With HSE06, we obtain for Na2SiSeO6 (space group No. 146) (+2.25% biaxial strain in the (11-20) plane) a calculated smallest direct gap of 5.029 eV, an energy relative to the unstrained structure of 6.457 meV per atom and an avg. in-plane stress (+ = tension) of 4.531 GPa.

With r2SCANh, we obtain for wolframite-type MgWO4 (space group P2/c) a calculated smallest direct gap of 4.772 eV. Measurements on it find a band gap of 4.95 eV (77 K, excitation threshold of thermally stimulated luminescence).

Calculations on BiZn3Sr3As2H3 (space group No. 146) (at 10 GPa) with HSE06 yield a calculated smallest direct gap of 2.202 eV.

With PBEsol, we obtain for ordered ZnSn0.5Si0.5As2 (space group No. 121) (at 0.5 GPa) (remark: doubtful: the gap is so narrow that the bands may be crossed or inverted) a calculated smallest direct gap of 0.056 eV.

With HSE06, we obtain for Al2Ge2O7 (space group No. 12) a calculated smallest direct gap of 5.833 eV.

Calculations on Bi2Ge2O7 (space group No. 12) (at 12 GPa) with HSE06 yield a calculated smallest direct gap of 3.414 eV.

With HSE06, we obtain for In2ScYN4 (space group No. 123) (+1.2% biaxial strain in the (001) plane) a calculated smallest direct gap of 1.091 eV, an energy relative to the unstrained structure of 3.846 meV per atom and an avg. in-plane stress (+ = tension) of 3.877 GPa.

With HSE06, we obtain for CdAs2 (space group I4122) (-4.5% biaxial strain in the (110) plane, other dimensions held) a calculated smallest direct gap of 1.701 eV, an energy relative to the unstrained structure of 42.88 meV per atom and an avg. in-plane stress (+ = tension) of -6.720 GPa.

Calculations on InGaAl2P4 (space group Cm) (-4.5% biaxial strain in the (001) plane) with PBEsol yield a calculated smallest direct gap of 1.275 eV.

With HSE06, we obtain for ordered K0.25Rb0.75SrBi (space group No. 107) (+1.2% biaxial strain in the (001) plane) a calculated smallest direct gap of 1.239 eV, an energy relative to the unstrained structure of 0.891 meV per atom and an avg. in-plane stress (+ = tension) of 0.243 GPa.

Calculations on B3 AlP (+3% shear strain between [110] and [001]) with HISS yield a calculated smallest direct gap of 4.531 eV. Experimentally, unstrained AlP (zincblende, F-43m) has a smallest direct gap of 3.62 eV (300 K, excitonic gap, photoluminescence).

Calculations on ZnGeP2 (space group P-4m2) with HSE06 yield a calculated smallest direct gap of 1.158 eV. In experiments on ZnGeP2 (chalcopyrite, I-42d), the smallest direct gap is 2.37 eV (300 K, A transition, pseudodirect material).